Simulation summary

We ran SevenNet-0 (machine-learned potential) on bcc niobium (+2% biaxial strain in the (001) plane) and found that its average volume per atom is 18.5 Å³/atom. Measurements on unstrained Nb (Im-3m) find a volume of 18.56 Å³/atom (diffraction). We ran optB86b-vdW on B2Cl3I3 in No. 6 (at 4.5 GPa) and found that its average volume per atom is 25.0 Å³/atom. We ran PBEsol on GaAl3N4 in R3m and found that its average volume per atom is 10.7 Å³/atom. We ran MACE-MPA-0 (machine-learned potential) on Mg2AlIn3O8 in R-3m and found that its average volume per atom is 12.3 Å³/atom.